orthorhombic TaMoS$_4$ (No. 51)
functional: rVV10
theoretical energy band gap: 0.00 eV

Au$_3$Cu$_2$, slab model of the (001) surface, about 13 Å thick ({111} on the underlying tetragonal axes), with Zn for the outermost Au
functional: HSE06
theoretical energy band gap: 0.00 eV

tetragonal HfPd$_2$In (No. 123), (1 1 0) surface plane, 4.7 Å film
functional: HSE06
theoretical energy band gap: 0.00 eV
measured: bulk HfPd2In (Heusler, Fm-3m): band gap 0 eV (a metal, no gap)

tetragonal SrCaSO (No. 109)
functional: PBE0
theoretical energy band gap: 4.49 eV

monoclinic Cs$_2$Al$_2$P$_2$S (No. 12), (0 1 0) surface plane, 4.0 Å film
functional: r2SCAN+SOC
theoretical energy band gap: 2.17 eV

MnFe2Ni2 (R-3m)
functional: PBEsol+DMFT
theoretical energy band gap: 0.00 eV

trigonal HfZrCN (No. 156), (11$\bar{2}$0) surface plane, 8.0 Å film
functional: r2SCAN+SOC
theoretical energy band gap: 0.00 eV

tetragonal Zr$_3$Au (No. 123), (1 1 0) surface plane, 11.3 Å film
functional: HISS+SOC
theoretical energy band gap: 0.00 eV
measured: bulk Zr3Au (Pm-3n): band gap 0 eV (a metal, no gap)

rhombohedral TiTaCN (No. 160), (11$\bar{2}$0) surface plane, 6.1 Å film
functional: HSE06
theoretical energy band gap: 0.00 eV

Li2UTe3 (No. 12)
functional: HSE06
theoretical energy band gap: 1.26 eV

tetragonal Sr$_2$AlO$_4$ (No. 139)
functional: HSEsol+SOC
theoretical energy band gap: 0.00 eV

tetragonal LaZn$_3$Si (No. 107), (1 0 0) surface plane, 8.3 Å film
functional: HSE06
theoretical energy band gap: 0.00 eV

orthorhombic Mg$_2$YAg (No. 44)
functional: r2SCAN+SOC
theoretical energy band gap: 0.00 eV

orthorhombic PbTe$_2$ (No. 58), (1 0 0) surface plane, 9.2 Å film
functional: HSE06
theoretical energy band gap: 0.00 eV

SnGe3 (Imm2), (010) surface, 6.8 Å film, hydrogen-capped
functional: HSE06
theoretical energy band gap: 0.57 eV

Ge2Si5C (Cm), (010) surface, 7.3 Å film
functional: HSE06
theoretical energy band gap: 0.86 eV